First-principles data

In the lab, ZrSiO4 (I41/amd) shows a formation enthalpy of -2033.4 kJ/mol (zircon, 298 K). According to HSE06, zircon-type ZrSiO4 has a formation energy of -3.3 eV/atom. In the lab, ICl (P21/c) shows a volume of 35.72 Å³/atom (diffraction). At the optB86b-vdW level, ICl in P21/c shows a volume of 33 Å³/atom. In the lab, ZnTe (F-43m) shows a zone-centre TO phonon of 179 cm⁻¹. According to optB88-vdW, sphalerite ZnTe has a TO phonon at Γ of 170 cm⁻¹. As measured, HgIn2S4 (Fd-3m) has a volume of 22.57 Å³/atom (diffraction). At the rev-vdW-DF2 level, spinel HgIn2S4 shows a volume of 24 Å³/atom.